* TiOBr (titanium oxybromide) in Pmmn: LAK atomic volume 19.4 A^3/atom [experiment: volume = 18.77 Å³/atom (diffraction)]
* chalcopyrite copper indium diselenide in I$\bar{4}$2d: BEEF-vdW E$_{form}$ -0.43 eV atom⁻¹ [experiment: formation enthalpy = -200 kJ/mol]